C5H7CdCl2N3O3 (P-1): calculated and measured properties

Volume. Measurements give 11.65 Å³/atom (150 K, diffraction). Calculations give 11.25 Å³/atom with r2SCAN+rVV10.